DFT results

We ran PBEsol on SrCuSb (P63/mmc) and found that its volume is 25 Å³ per atom. When hexagonal-diamond Ge (P63/mmc) is calculated with PBE, the volume is 24 Å³ per atom. Experiment gives Ge (Fd-3m) a volume of 22.63 Å³/atom (298 K, diffraction). We ran PET-OMat-S (machine-learned potential) on La2CuO4 (Fmmm) and found that its volume is 15 Å³ per atom. Measurements on it find a volume of 13.65 Å³/atom (diffraction). We ran PBEsol on orthorhombic Ni4PdMnCo6Fe4 (Fmmm) and found that its volume is 11 Å³ per atom. When tetragonal potassium aluminum fluoride (KAlF4) (P4/mbm) is calculated with PET-MAD-S 1.6 (machine-learned potential), the volume is 13 Å³ per atom. In the lab, it shows a volume of 13.06 Å³/atom (diffraction). When triclinic ordered LaB2O4Br0.5Cl0.5 (P1) is calculated with MACE-MPA-0 (machine-learned potential), the volume is 14 Å³ per atom. When coloradoite (HgTe) is calculated with r²SCAN, the volume is 36 Å³ per atom. Experimentally, it has a volume of 34.01 Å³/atom (diffraction). We ran MACE-MPA-0 (machine-learned potential) on kotoite-type Mg3B2O6 and found that its volume is 10 Å³ per atom. Experimentally, it has a volume of 9.29 Å³/atom (diffraction). When IrNiGeSi (Pmm2) is calculated with r²SCAN, the volume is 13 Å³ per atom. We ran PBE on tetragonal Al2SbBi (I-42d) and found that its volume is 32 Å³ per atom. When tetragonal strontium titanium manganese oxide (Sr2TiMnO6) (P4/mmm) is calculated with LDA (remark: not the ground state), the volume is 11 Å³ per atom. We ran PET-OMat-S (machine-learned potential) on GaAl5As3P3 (Pmm2) and found that its volume is 22 Å³ per atom. When α′-FeCo is calculated with PBEsol, the volume is 11 Å³ per atom. In experiments on FeCo (Pm-3m), the volume is 11.66 Å³/atom (diffraction). When orthorhombic manganese cobalt oxide (Mn2CoO3) (Immm) is calculated with rigid-ion Morse (force field), the volume is 10 Å³ per atom. When tetragonal Al3PAs2 (I-4m2) is calculated with PET-OMat-S (machine-learned potential), the volume is 23 Å³ per atom. When rhombohedral ZnSiCS (R3m) is calculated with PET-OMat-S (machine-learned potential), the volume is 14 Å³ per atom. We ran WC on rock-salt HfC (Fm-3m) and found that its volume is 12 Å³ per atom. When rhombohedral ordered Al0.4Ga0.6As0.6Sb0.4 (R3m) is calculated with MACE-MPA-0 (machine-learned potential), the volume is 26 Å³ per atom. We ran PBEsol on orthorhombic V2O5 (Pmmn) and found that its volume is 13 Å³ per atom. As measured, it has a volume of 12.91 Å³/atom (diffraction). We ran revPBE on tetragonal CoPd intermetallic (P4/mmm) and found that its volume is 14 Å³ per atom. When L11 CoPt is calculated with MACE-MPA-0 (machine-learned potential), the volume is 14 Å³ per atom. As measured, CoPt (P4/mmm) has a volume of 13.34 Å³/atom (diffraction). We ran PBEsol on monoclinic ruthenium palladium germanide (RuPdGe2) (P21) and found that its volume is 14 Å³ per atom. We ran PBE on trigonal ordered InAs0.5P0.5 (P3m1) and found that its volume is 28 Å³ per atom. We ran PBE on CuAu-ordered In0.5Ga0.5Sb and found that its volume is 34 Å³ per atom.